Computed values

trigonal ordered VSnS₃.₅Se₀.₅ (P3m1, No. 156), under uniaxial strain of -2% in the [112̄0] direction by PBE+D3(BJ) → mean transverse strain 0.697 %
cubic copper(I) nitride, under uniaxial strain of -3.6% in the [001] direction by r²SCAN → lowest optical phonon at the zone centre (negative if imaginary) 76.47 cm⁻¹
w-indium nitride by PBE (remark: doubtful) → elastic constant C44 45.09 GPa, Poisson's ratio (Hill average) 0.314, Vickers hardness (empirical estimate) 7.721 GPa, longitudinal speed of sound in a polycrystal 5.361 km/s, transverse speed of sound in a polycrystal 2.791 km/s, elastic Debye temperature 366.8 K; vs measured: Vickers hardness = 11.2 GPa, Debye temperature = 660 K (298 K); InN (P63mc): C44 = 55 GPa (film, grazing-incidence inelastic x-ray scattering)
trigonal Al₃PAs₂ (P3m1, No. 156) by PBEsol → density 3.282 g/cm³, mean distance to the nearest neighbour 2.412 Å, lattice constant a 3.967 Å, lattice constant c 19.43 Å, mean distance from the Al site to its 4 nearest neighbours 2.430 Å
monoclinic Hf₅C₃Sn₂ (C2/m, No. 12), at a pressure of 3 GPa by PET-OMAD-S (machine-learned potential) → volume 15.7 Å³/atom
trigonal ordered InP₀.₅As₀.₅ (P3m1, No. 156) by PET-OMAD-S (machine-learned potential) → formation energy -0.19 eV/atom
monoclinic ordered PtGe₀.₂₅Si₀.₇₅ (Pm, No. 6) by PBE → formation energy -0.61 eV/atom
monoclinic ordered YSc₀.₅In₀.₅N₂ (P2/m, No. 10) by MACE-MPA-0+D3(BJ) (machine-learned potential) → lowest optical phonon at the zone centre (negative if imaginary) 111.9 cm⁻¹